crystal  space group  system  theory  result  measured
ordered Ga<sub>1.5</sub>Al<sub>0.5</sub>O<sub>3</sub>  Cm  -  HSE06@PBE  computed E<sub>g</sub> 4.2 eV  Ga1.5Al0.5O3 (alloy, monoclinic beta, C2/m): band gap = 5.15 eV (film, XPS energy loss onset)
NiGaZn2  P4/mmm  +1.5% biaxial strain in the (001) plane  DFT (PBE)  lattice parameter a 2.782 Å; lattice parameter c 7.509 Å; density 7.407 g/cm3; mean distance to the closest neighbouring atom 2.589 Å; min. Ni–1NN distance 2.525 Å; first-shell Ni bond distance (max.) 2.782 Å  -
RuSTe  Cm  -1% biaxial strain in the (001) plane  DFT (PBEsol)  first-shell Te bond distance (max.) 2.858 Å; ε<sub>⊥</sub> (normal to the (001) plane) 1.034 %  -
MoSiC<sub>2</sub>  R3m  +1.2% biaxial strain in the (10-10) plane  PET-MAD-S 1.6 (machine-learned potential)  strain energy 3.932 meV/atom; average in-plane normal stress (+ tensile, − compressive) 4.781 GPa  -
KSrZrNbO<sub>6</sub>  P4/nmm  -  r2SCAN meta-GGA  relative energy E<sub>rel</sub> (reference: F-43m ordering) 28.52 meV/atom  -
RuCo<sub>4</sub>Si<sub>10</sub>  C2/m  -0.75% uniaxial strain along [010]  DFT (PBE)  lattice parameter a 12.27 Å; b 3.781 Å; lattice parameter c 9.240 Å; density 5.192 g/cm3; mean distance to the closest neighbouring atom 2.307 Å; min. Co–1NN distance 2.278 Å  -
Li<sub>4</sub>NbO<sub>4</sub>  I4/m  at 12 GPa  DFT (PBEsol)  volume per atom 9 Å3/atom  -
KLaSn<sub>2</sub>O<sub>6</sub>  P4/mmm  -  WC  volume per atom 14 Å3/atom  -